Computed values

formula, symmetry, system, method, computed energy band gap [eV], experiment
CuBS₂, No. 122, "+3% equibiaxial strain in (110), other strain components zero", DFT-LDA, 1.77, "unstrained CuBS2 (I-42d): band gap 3.61 eV (powder, UV-Vis diffuse reflectance)"